{"formula": "CuScS2", "sg": "C2/m", "xc": "HSE06 hybrid DFT", "calculated electronic band gap [eV]": 1.98, "lab value": "CuScS2 (P3m1): band gap = 1.8 eV (optical absorption)"}
{"formula": "zircon (ZrSiO4)", "xc": "DD-r2SCANH with spin-orbit coupling", "calculated electronic band gap [eV]": 7.71, "lab value": "band gap = 7.1 eV (estimate from synchrotron-excited luminescence spectra)"}
{"formula": "Al5C3N", "sg": "P63/mmc", "xc": "HSE06 hybrid DFT", "calculated electronic band gap [eV]": 2.31, "lab value": "Al5C3N (alloy, P63/mmc): band gap = 2.2 eV"}
{"formula": "rubidium magnesium chloride (Rb4Mg3Cl10)", "sg": "I4/mmm, No. 139", "xc": "evGW0", "calculated electronic band gap [eV]": 8.38}